Computed values

MgNi$_2$Cu [#139] / r²SCAN / cell volume per atom 12.0 A^3/atom
BaCa2Ag2In2 [R-3m] / r²SCAN / cell volume per atom 31.2 A^3/atom
BaMgIrZn$_2$ [#123] / r²SCAN / cell volume per atom 24.1 A^3/atom
Ca$_3$RhZn$_3$ [#12] / r²SCAN / cell volume per atom 23.4 A^3/atom
Na$_3$SbS$_3$ (sodium thioantimonite) [#198] / r²SCAN / cell volume per atom 23.2 A^3/atom
TiV5Pd2 [P-4m2] / r²SCAN / cell volume per atom 14.2 A^3/atom
AgAu$_2$Sn$_4$ [#166] / r²SCAN / cell volume per atom 24.0 A^3/atom
RbScPuCl6 [P-31c] / r²SCAN+U / cell volume per atom 33.5 A^3/atom
Mn2CoSnC [C2/m] / r²SCAN / cell volume per atom 12.8 A^3/atom
Cu$_3$ZnTe$_4$ [#215] / r²SCAN / cell volume per atom 24.0 A^3/atom
C$_8$H$_5$FeNO$_2$S [#2] / r²SCAN+rVV10 / cell volume per atom 11.9 A^3/atom; vs experiment: volume = 12.48 Å³/atom (100 K, diffraction)
ScNi$_2$Si$_2$ [#129] / r²SCAN / cell volume per atom 13.6 A^3/atom
NbFeNiIr [Pmmm] / r²SCAN / cell volume per atom 13.4 A^3/atom
MnPd$_5$Au$_2$ [#139] / r²SCAN / cell volume per atom 15.5 A^3/atom
Ti$_2$Pd$_2$Sn [#63] / r²SCAN / cell volume per atom 16.6 A^3/atom
Rb$_5$Br$_4$Cl [#139] / r²SCAN+rVV10 / cell volume per atom 39.2 A^3/atom
Th$_6$CoTl$_2$ [#189] / r²SCAN / cell volume per atom 28.6 A^3/atom
TlCeNbO5 [C2/c] / r²SCAN / cell volume per atom 18.3 A^3/atom
CuFeRhS$_4$ [#91] / r²SCAN / cell volume per atom 16.4 A^3/atom
TiFe4In [F-43m] / r²SCAN / cell volume per atom 13.8 A^3/atom
Ru$_2$MoAl [#123] / r²SCAN / cell volume per atom 13.9 A^3/atom
LaPtIn2 [Cmcm] / r²SCAN / cell volume per atom 23.8 A^3/atom
ScFe$_4$Zn [#216] / r²SCAN / cell volume per atom 13.9 A^3/atom
Ba2AgO3 [Immm] / r²SCAN / cell volume per atom 18.2 A^3/atom